How well do first-principles methods describe Ni3(PO4)2·8H2O (C2/m)?

### Volume
| source | value | notes |
|---|---|---|
| r2SCAN+U+rVV10 | 7.67 Å³/atom | calculated |
| measured | 7.99 Å³/atom | 298 K, diffraction |

### Density
| source | value | notes |
|---|---|---|
| r2SCAN+U+rVV10 | 2.99 g/cm³ | calculated |
| measured | 2.85 g/cm³ | arupite, calculated from X-ray cell |